According to r2SCAN+rVV10, In(NH3)(NH2)F2 (No. 14) has a B/G ratio of 2.57, a longitudinal acoustic velocity of 4.34 km/s, a transverse sound velocity of 2.20 km/s, an average sound velocity of 2.46 km/s, a θ_D of 355 K and a minimum lattice contribution to the thermal conductivity of 1.1 W m-1 K-1.

At the r2SCAN+rVV10 level, TeBr4 (tellurium(IV) bromide) (No. 15) shows an average electron effective mass of 1.60 m₀.

According to DFT (r2SCAN), Hf2CrZn (No. 123) has an E_form of -0.06 eV atom⁻¹.

According to DFT (r2SCAN), NbCrRu (No. 38) has a largest local spin moment inside an integration sphere of 1.66 μB.

According to hybrid DFT (HSE06), Tl2ErBr5 (No. 15) (remark: 4f levels left out) has a theoretical lowest direct bandgap of 4.13 eV, a theoretical E_g^SOC of 3.89 eV and a theoretical smallest same-k valence-to-conduction gap with SOC of 3.92 eV.

At the r2SCAN+rVV10 level, K2HgIn2I6 (No. 2) shows an absolute value of eQV_zz/h at the indium nucleus of 299 MHz and a max. NQR freq. (In) of 49.6 MHz.

At the r2SCAN+rVV10 shifted to the HSE06 gap level, KPbMgCl6 (P-31c) shows an ordinary index n_o at 589 nm (E ⊥ c) of 2.38 and an index of refraction for c-polarized light (589 nm) of 2.18.

At the r2SCAN shifted to the HSE06 gap level, La6FeSn2S14 (No. 143) shows a threshold energy for direct absorption of 1 per micrometer of 3.49 eV, a theoretical absorption onset relative to the band gap of 0.85 eV, a threshold energy for direct absorption of 10 per micrometer of 4.29 eV, an α at 589 nm (direct transitions only) of 0.00 per μm and a theoretical maximum power conversion efficiency of a 0.5 μm thick solar cell from direct absorption of 1.3 %.

According to DFT (r2SCAN), La2Rh3Bi2 (No. 199) has a plasma frequency of 1.45 eV, a root-mean-square Fermi velocity of 2.21 ×10⁵ m/s and a ρ_0 × λ of 58.8 ×10⁻¹⁶ Ω m².

According to DFT (r2SCAN), Sr12Au5In (No. 71) has a D(E_F) with spin-orbit interaction of 0.86 per eV per atom.

At the r2SCAN+rVV10 level, C32H20Co2N2O8 (No. 12) shows a conduction-band effective mass at 11° from the c axis of 2.5 m₀, a m_e* at 11° from the (100) plane normal of 5.8 m₀ and an electron effective mass along [010] of 16 m₀.

At the r2SCAN+rVV10 level, the 189Os Mössbauer effect in Cs2OsBr2F4 (No. 69) shows an Os IS (vs. 189Ir source) of 1.09 mm/s.

At the DFT (r2SCAN) level, CrP (chromium(III) phosphide) (No. 62) shows a principal EFG component V_zz at the Cr site of -2.06 ×10²¹ V/m², a Cr-site field-gradient asymmetry parameter of 0.53, an absolute value of eQV_zz/h at the chromium nucleus of 7.45 MHz, a max. NQR freq. (Cr) of 3.90 MHz, a principal EFG component V_zz at the P site of -2.38 ×10²¹ V/m² and a P-site field-gradient asymmetry parameter of 0.46.

According to DFT (r2SCAN), ScZnGa2 (No. 63) has a principal EFG component V_zz at the Sc site of 1.70 ×10²¹ V/m², a Sc-site field-gradient asymmetry parameter of 0.93, an absolute value of eQV_zz/h at the scandium nucleus of 9.07 MHz, a max. NQR freq. (Sc) of 1.76 MHz, a principal EFG component V_zz at the Zn site of -2.29 ×10²¹ V/m² and a Zn-site field-gradient asymmetry parameter of 0.68.

According to r2SCAN+U, La3Cu2CoO9 (P-3m1) has an E_form of -2.38 eV atom⁻¹.

According to DFT (r2SCAN), C15H18ClNO4S (No. 4) has a r2SCAN E_g w/o SOC of 4.04 eV.

At the DFT (r2SCAN) level, RbNa3Li12Si4O16 (No. 87) shows an average electron effective mass of 0.56 m₀.

According to r2SCAN+U shifted to the HSE06 gap, kieserite-type FeSO4·H2O has a threshold energy for direct absorption of 1 per micrometer of 4.89 eV, a theoretical absorption onset relative to the band gap of 0.55 eV, a threshold energy for direct absorption of 10 per micrometer of 6.27 eV, an α at 589 nm (direct transitions only) of 0.00 per μm and a theoretical maximum power conversion efficiency of a 0.5 μm thick solar cell from direct absorption of 0.0 %.

At the DFT (r2SCAN) level, Ni3C (trinickel carbide) (No. 182) shows an orbital-resolved DOS at E_F for Ni 3d (eV⁻¹ per Ni atom) of 0.62 and an orbital-resolved DOS at E_F for C 2p (eV⁻¹ per C atom) of 0.25.

Experimentally, HoPdTl (P-62m) has a volume of 21.38 Å³/atom (diffraction). At the DFT (r2SCAN) level, HoPdTl (No. 189) shows a mean atomic volume of 21.7 Å3/atom.

According to DFT (r2SCAN), Ti2Ni2AlSb (No. 122) has a compression modulus of 139 GPa.

According to DFT (r2SCAN), Pd (palladium) (No. 166) has a worst-axis ρ_0λ of 8.60 ×10⁻¹⁶ Ω m² and a current spin polarisation P of 1 %.

According to DFT (r2SCAN), MgCuAgZn (No. 216) has a C11 of 107 GPa, a C12 of 87.7 GPa and a C44 of 59.2 GPa.

According to DFT (r2SCAN), Sr2Pd4AuGa3 (No. 115) has an interband part of Im ε(ω) at a photon energy of 0.5 eV of 80, an interband part of Im ε(ω) at a photon energy of 0.75 eV of 49, an interband part of Im ε(ω) at a photon energy of 1 eV of 39, an interband part of Im ε(ω) at a photon energy of 1.25 eV of 21, an interband part of Im ε(ω) at a photon energy of 1.5 eV of 17 and an interband part of Im ε(ω) at a photon energy of 2 eV of 9.8.